Within the learned potential PET-MAD, at its own relaxed structure and not DFT's, Ir2B (space group Pnma) is found to have a volume V after geometry optimisation with a machine-learned force field of 12.56 Å3/atom, a MLIP formation energy (MLIP-relaxed structures) of -0.093 eV/atom and an energy relative to competing phases from a machine-learning potential at its own optimized geometries of 144 meV atom⁻¹.
Within the learned potential PET-MAD, at its own relaxed structure and not DFT's, RbBe12Sb2 (space group P-3) is found to have a volume V after geometry optimisation with a machine-learned force field of 13.73 Å3/atom, a MLIP formation energy (MLIP-relaxed structures) of 0.103 eV/atom and an energy relative to competing phases from a machine-learning potential at its own optimized geometries of 190 meV atom⁻¹.
Within the learned potential PET-MAD, at its own relaxed structure and not DFT's, MgAuScSiS4 (space group C2/m) is found to have a volume V after geometry optimisation with a machine-learned force field of 24.54 Å3/atom, a MLIP formation energy (MLIP-relaxed structures) of -1.176 eV/atom and an energy relative to competing phases from a machine-learning potential at its own optimized geometries of 164 meV atom⁻¹.
LaBiS3 (space group P21/m) was studied in the learned potential PET-MAD, at its own relaxed structure and not DFT's, where its volume V after geometry optimisation with a machine-learned force field equals 26.49 Å3/atom, its MLIP formation energy (MLIP-relaxed structures) equals -1.439 eV/atom and its energy relative to competing phases from a machine-learning potential at its own optimized geometries equals 37 meV atom⁻¹.
Within the learned potential PET-OMATPES, at its own relaxed structure and not DFT's, CaMnSeO4 (space group C2/c) is found to have a volume V after geometry optimisation with a machine-learned force field of 15.47 Å3/atom, a MLIP formation energy (MLIP-relaxed structures) of -1.875 eV/atom and an energy relative to competing phases from a machine-learning potential at its own optimized geometries of 229 meV atom⁻¹.
Within the learned potential PET-MAD, at its own relaxed structure and not DFT's, MoIrAl3 (space group R-3m) is found to have a volume V after geometry optimisation with a machine-learned force field of 15.23 Å3/atom, a MLIP formation energy (MLIP-relaxed structures) of -0.556 eV/atom and an energy relative to competing phases from a machine-learning potential at its own optimized geometries of 95 meV atom⁻¹.
Sc3Pd8Bi4 (space group Fm-3m) was studied in the learned potential PET-MAD, at its own relaxed structure and not DFT's, where its volume V after geometry optimisation with a machine-learned force field equals 19.24 Å3/atom, its MLIP formation energy (MLIP-relaxed structures) equals -0.564 eV/atom and its energy relative to competing phases from a machine-learning potential at its own optimized geometries equals 154 meV atom⁻¹.
Within the learned potential PET-MAD, at its own relaxed structure and not DFT's, Cu2RuTe3 (space group Pm) is found to have a volume V after geometry optimisation with a machine-learned force field of 21.22 Å3/atom, a MLIP formation energy (MLIP-relaxed structures) of -0.177 eV/atom and an energy relative to competing phases from a machine-learning potential at its own optimized geometries of 56 meV atom⁻¹.
Hf2Cu7 (space group C2/m) was studied in the learned potential PET-MAD, at its own relaxed structure and not DFT's, where its volume V after geometry optimisation with a machine-learned force field equals 13.55 Å3/atom, its MLIP formation energy (MLIP-relaxed structures) equals -0.159 eV/atom and its energy relative to competing phases from a machine-learning potential at its own optimized geometries equals 3 meV atom⁻¹.
RuVO4 (space group Cmcm) was studied in the learned potential PET-OMATPES, at its own relaxed structure and not DFT's, where its volume V after geometry optimisation with a machine-learned force field equals 12.27 Å3/atom, its MLIP formation energy (MLIP-relaxed structures) equals -1.813 eV/atom and its energy relative to competing phases from a machine-learning potential at its own optimized geometries equals 63 meV atom⁻¹.
SrScCoRuAg (space group Pm) was studied in the learned potential PET-OMATPES, at its own relaxed structure and not DFT's, where its volume V after geometry optimisation with a machine-learned force field equals 22.08 Å3/atom, its MLIP formation energy (MLIP-relaxed structures) equals -0.230 eV/atom and its energy relative to competing phases from a machine-learning potential at its own optimized geometries equals 109 meV atom⁻¹.
ZrNbMoS5 (space group P1) was studied in the learned potential PET-MAD, at its own relaxed structure and not DFT's, where its volume V after geometry optimisation with a machine-learned force field equals 19.13 Å3/atom, its MLIP formation energy (MLIP-relaxed structures) equals -1.173 eV/atom and its energy relative to competing phases from a machine-learning potential at its own optimized geometries equals 200 meV atom⁻¹.
Within the learned potential PET-MAD, at its own relaxed structure and not DFT's, CaHfGe (space group I4/mmm) is found to have a volume V after geometry optimisation with a machine-learned force field of 24.01 Å3/atom, a MLIP formation energy (MLIP-relaxed structures) of -0.576 eV/atom and an energy relative to competing phases from a machine-learning potential at its own optimized geometries of 148 meV atom⁻¹.
Pd4InSi2 (space group P21/m) was studied in the learned potential PET-MAD, at its own relaxed structure and not DFT's, where its volume V after geometry optimisation with a machine-learned force field equals 16.59 Å3/atom, its MLIP formation energy (MLIP-relaxed structures) equals -0.550 eV/atom and its energy relative to competing phases from a machine-learning potential at its own optimized geometries equals 81 meV atom⁻¹.
Within the learned potential PET-MAD, at its own relaxed structure and not DFT's, Ta4O5 (space group Cmmm) is found to have a volume V after geometry optimisation with a machine-learned force field of 12.22 Å3/atom, a MLIP formation energy (MLIP-relaxed structures) of -2.354 eV/atom and an energy relative to competing phases from a machine-learning potential at its own optimized geometries of 60 meV atom⁻¹.
Within the learned potential PET-MAD, at its own relaxed structure and not DFT's, Zn3Sb2 (trizinc diantimonide) (space group Cmc21) is found to have a volume V after geometry optimisation with a machine-learned force field of 24.74 Å3/atom, a MLIP formation energy (MLIP-relaxed structures) of -0.027 eV/atom and an energy relative to competing phases from a machine-learning potential at its own optimized geometries of 40 meV atom⁻¹. Experiment gives Zn3Sb2 (phase not stated) a formation enthalpy of -30.5 kJ/mol (298 K).
LaAl4Si3 (space group P21/c) was studied in the learned potential PET-MAD, at its own relaxed structure and not DFT's, where its volume V after geometry optimisation with a machine-learned force field equals 20.16 Å3/atom, its MLIP formation energy (MLIP-relaxed structures) equals -0.213 eV/atom and its energy relative to competing phases from a machine-learning potential at its own optimized geometries equals 80 meV atom⁻¹.
Ti2Zn5Sn (space group Pbam) was studied in the learned potential PET-MAD, at its own relaxed structure and not DFT's, where its volume V after geometry optimisation with a machine-learned force field equals 15.63 Å3/atom, its MLIP formation energy (MLIP-relaxed structures) equals -0.256 eV/atom and its energy relative to competing phases from a machine-learning potential at its own optimized geometries equals -16 meV atom⁻¹.
Within the learned potential PET-MAD, at its own relaxed structure and not DFT's, Ga (gallium) (space group P-6m2) is found to have a volume V after geometry optimisation with a machine-learned force field of 20.67 Å3/atom, a MLIP formation energy (MLIP-relaxed structures) of 0.105 eV/atom and an energy relative to competing phases from a machine-learning potential at its own optimized geometries of 105 meV atom⁻¹. In the lab, Ga (Cmcm) shows a volume of 18.63 Å³/atom (220 K, diffraction).
AlCO4 (space group P-1) was studied in the learned potential PET-OMATPES, at its own relaxed structure and not DFT's, where its volume V after geometry optimisation with a machine-learned force field equals 13.16 Å3/atom, its MLIP formation energy (MLIP-relaxed structures) equals -1.976 eV/atom and its energy relative to competing phases from a machine-learning potential at its own optimized geometries equals 48 meV atom⁻¹.
Within the learned potential PET-MAD, at its own relaxed structure and not DFT's, Si4B5 (space group C2) is found to have a volume V after geometry optimisation with a machine-learned force field of 13.06 Å3/atom, a MLIP formation energy (MLIP-relaxed structures) of 0.044 eV/atom and an energy relative to competing phases from a machine-learning potential at its own optimized geometries of 75 meV atom⁻¹.
CuVN2 (space group R-3m) was studied in the learned potential PET-OMATPES, at its own relaxed structure and not DFT's, where its volume V after geometry optimisation with a machine-learned force field equals 10.41 Å3/atom, its MLIP formation energy (MLIP-relaxed structures) equals -0.386 eV/atom and its energy relative to competing phases from a machine-learning potential at its own optimized geometries equals 280 meV atom⁻¹.
Within the learned potential PET-MAD, at its own relaxed structure and not DFT's, SrAlO2F (space group P21/m) is found to have a volume V after geometry optimisation with a machine-learned force field of 12.77 Å3/atom, a MLIP formation energy (MLIP-relaxed structures) of -3.532 eV/atom and an energy relative to competing phases from a machine-learning potential at its own optimized geometries of 92 meV atom⁻¹.
Zn3TiO5 (space group Pnma) was studied in the learned potential PET-MAD, at its own relaxed structure and not DFT's, where its volume V after geometry optimisation with a machine-learned force field equals 11.38 Å3/atom, its MLIP formation energy (MLIP-relaxed structures) equals -2.190 eV/atom and its energy relative to competing phases from a machine-learning potential at its own optimized geometries equals 40 meV atom⁻¹.
Within the learned potential PET-MAD, at its own relaxed structure and not DFT's, La2PdSiO6 (space group P-1) is found to have a volume V after geometry optimisation with a machine-learned force field of 16.40 Å3/atom, a MLIP formation energy (MLIP-relaxed structures) of -2.835 eV/atom and an energy relative to competing phases from a machine-learning potential at its own optimized geometries of 173 meV atom⁻¹.
Within the learned potential PET-MAD, at its own relaxed structure and not DFT's, HfAl2Si (space group I-4m2) is found to have a volume V after geometry optimisation with a machine-learned force field of 16.12 Å3/atom, a MLIP formation energy (MLIP-relaxed structures) of -0.387 eV/atom and an energy relative to competing phases from a machine-learning potential at its own optimized geometries of 46 meV atom⁻¹.
Within the learned potential PET-MAD, at its own relaxed structure and not DFT's, Ga11Ta5O10 (space group Cmmm) is found to have a volume V after geometry optimisation with a machine-learned force field of 16.32 Å3/atom, a MLIP formation energy (MLIP-relaxed structures) of -1.570 eV/atom and an energy relative to competing phases from a machine-learning potential at its own optimized geometries of 131 meV atom⁻¹.
Sc2TiSe5 (space group C2/m) was studied in the learned potential PET-MAD, at its own relaxed structure and not DFT's, where its volume V after geometry optimisation with a machine-learned force field equals 24.24 Å3/atom, its MLIP formation energy (MLIP-relaxed structures) equals -1.670 eV/atom and its energy relative to competing phases from a machine-learning potential at its own optimized geometries equals 58 meV atom⁻¹.
Within the learned potential PET-MAD, at its own relaxed structure and not DFT's, RuSO3 (space group P-1) is found to have a volume V after geometry optimisation with a machine-learned force field of 13.28 Å3/atom, a MLIP formation energy (MLIP-relaxed structures) of -0.908 eV/atom and an energy relative to competing phases from a machine-learning potential at its own optimized geometries of 218 meV atom⁻¹.
Within the learned potential PET-MAD, at its own relaxed structure and not DFT's, NaB3 (space group P4/mbm) is found to have a volume V after geometry optimisation with a machine-learned force field of 9.71 Å3/atom, a MLIP formation energy (MLIP-relaxed structures) of -0.098 eV/atom and an energy relative to competing phases from a machine-learning potential at its own optimized geometries of -9 meV atom⁻¹.
CaSeO3 (calcium selenite) (space group P21/c) was studied in the learned potential PET-MAD, at its own relaxed structure and not DFT's, where its volume V after geometry optimisation with a machine-learned force field equals 14.20 Å3/atom, its MLIP formation energy (MLIP-relaxed structures) equals -2.035 eV/atom and its energy relative to competing phases from a machine-learning potential at its own optimized geometries equals -81 meV atom⁻¹.
Pd5Te4 (space group C2/m) was studied in the learned potential PET-MAD, at its own relaxed structure and not DFT's, where its volume V after geometry optimisation with a machine-learned force field equals 21.92 Å3/atom, its MLIP formation energy (MLIP-relaxed structures) equals -0.277 eV/atom and its energy relative to competing phases from a machine-learning potential at its own optimized geometries equals 122 meV atom⁻¹.